{"compound": "zinc-blende CdSe", "method": "SevenNet-0 (machine-learned potential)", "Hill-averaged shear modulus GH [GPa]": 12.88, "E_Hill [GPa]": 35.28, "c11 [GPa]": 55.58, "c12 [GPa]": 39.68, "c44 [GPa]": 17.81, "Voigt-Reuss-Hill Poisson ratio ν_VRH": 0.369, "measured": "CdSe (F-43m): Young's modulus = 53 GPa (film, on GaSb (211)B substrate, nanoindentation); CdSe (P63mc): shear modulus = 15.3 GPa, Poisson's ratio = 0.37"}
{"compound": "InSb", "method": "PBEsol", "Hill-averaged shear modulus GH [GPa]": 19.83, "E_Hill [GPa]": 51.53, "c11 [GPa]": 60.58, "c12 [GPa]": 33.90, "c44 [GPa]": 25.87, "Voigt-Reuss-Hill Poisson ratio ν_VRH": 0.299, "measured": "shear modulus = 22.1 GPa (isotropic average of measured elastic constants), Young's modulus = 61.9 GPa (zincblende, isotropic polycrystal average), C11 = 66.69 GPa (300 K, ultrasound), C12 = 36.7 GPa (single crystal, 298 K, adiabatic), C44 = 30.2 GPa (ZnS type, single crystal, adiabatic), Poisson's ratio = 0.27 (sphalerite)"}